First-principles data

At the r²SCAN level, tetragonal ordered Ge0.75Si0.25 (P-4m2) (under biaxial strain of -2% in the (100) plane) shows an atomic volume of 21.4 Å3/atom.
At the revPBE level, rhombohedral ordered Sn0.2Ge0.8S (R3m) shows an atomic volume of 22.9 Å3/atom.
According to RPBE, Rb (Im-3m) (+2% uniaxial strain along [001]) has an atomic volume of 100.4 Å3/atom. When unstrained Rb (Im-3m) is measured, the volume is 88.37 Å³/atom (77 K, diffraction).
According to AM05, cubic Au2CaIn (Fm-3m) has an atomic volume of 20.7 Å3/atom.
According to r²SCAN, ZrTi2N2O (I4mm) has an atomic volume of 10.6 Å3/atom.
According to LAK, rhombohedral Al2LaO6Y (R32) has an atomic volume of 10.8 Å3/atom.
According to GGA-PBEsol, LuCo6Ge6 (P6/mmm) has an atomic volume of 13.1 Å3/atom.
At the SevenNet-0+D3(BJ) (machine-learned potential) level, rhombohedral ordered AlP0.5As0.5 (R3m) (under biaxial strain of +0.75% in the (11-20) plane) shows an atomic volume of 21.7 Å3/atom.
At the CHGNet 0.3.0 (machine-learned potential) level, monoclinic Ni3PtSi4Ti4 (Pm) shows an atomic volume of 13.7 Å3/atom.
According to SevenNet-0 (machine-learned potential), orthorhombic LiNaO6Ta2 (Cmmm) has an atomic volume of 11.9 Å3/atom.
At the MACE-MPA-0 (machine-learned potential) level, In2O3 (Pbcn) (+1% biaxial strain in the (001) plane) shows an atomic volume of 13.0 Å3/atom. Experimentally, unstrained In2O3 (R-3c) has a volume of 12.61 Å³/atom (diffraction).
According to GGA-PBE, cubic Ge3Ni3Si4 (Im-3m) has an atomic volume of 14.4 Å3/atom.
At the GGA-PBE level, tetragonal ordered MgS0.5Se0.5 (P4/mmm) (uniaxial strain ∥ [110]: -1.5%) shows an atomic volume of 19.7 Å3/atom.
At the PET-OMAD-S (machine-learned potential) level, Sr2MgMoO6 (I4/m) shows an atomic volume of 12.2 Å3/atom. When Sr2MgMoO6 (P-1) is measured, the volume is 12.29 Å³/atom (diffraction).
According to SevenNet-0 (machine-learned potential), tetragonal Ba2FeTaO6 (barium iron tantalate) (P4/mmm) (remark: not the ground state) has an atomic volume of 13.9 Å3/atom.
According to GGA-PBEsol, orthorhombic AlGaInP3 (Imm2) has an atomic volume of 21.9 Å3/atom.